According to PBE+D3(BJ), Mg$_3$CaH$_8$ (Immm) (at 6 GPa) has an orientationally averaged effective hole mass (harmonic average) of 0.764 m0.

At the SevenNet-0 (machine-learned potential) level, Li2CoMn3O8 (R3m) shows an atomic volume of 10.2 Å^3/atom.

According to r2SCAN meta-GGA, Hf2TiVSi4 (Pmm2) has an electronic density of states near the Fermi level (within about 0.2 eV) of 0.554 states/eV per atom.

According to DFT (PBE), B2 TlCl has an atomic volume of 29.4 Å^3/atom. When it is measured, the volume is 29.68 Å³/atom (diffraction).

At the PBE+D4 level, AgCsO (I4/mmm) shows a calculated bandgap of 1.50 eV.

At the DFT (PBEsol) level, Al$_2$GaScO$_6$ (R3) shows an atomic volume of 9.6 Å^3/atom.

At the HSE06@PBE level, alpha-cristobalite SiO$_2$ ([001] axis strained by -1.5%, remaining dimensions unchanged) shows a calculated bandgap of 7.33 eV. In the lab, unstrained SiO2 (quartz, P3121) shows a band gap of 9.0 eV (approximate).

At the DFT (PBE) level, wurtzite MgSe shows a calculated bandgap of 2.57 eV. As measured, MgSe (zinc blende, F-43m) has a band gap of 4.05 eV (300 K).

At the rSCAN level, ordered AlP$_{0.5}$As$_{0.5}$ (Cc) (remark: doubtful: it includes the strain energy of another functional's geometry) shows a relative energy vs. Cm ordering of 0.001 meV per atom.

At the RPBE level, Rh$_3$Ru (P6$_3$/mmc) shows a calculated bandgap of 0.00 eV.

At the DFT-LDA level, a 2D form of CuC$_2$N$_2$S$_2$ shows a workfunction of 5.70 eV.

At the AM05 level, WZrN$_2$ (Pmm2) (lattice parameters set to VWN$_2$ values) shows an electronic density of states near the Fermi level (within about 0.2 eV) of 0.082 states/eV per atom.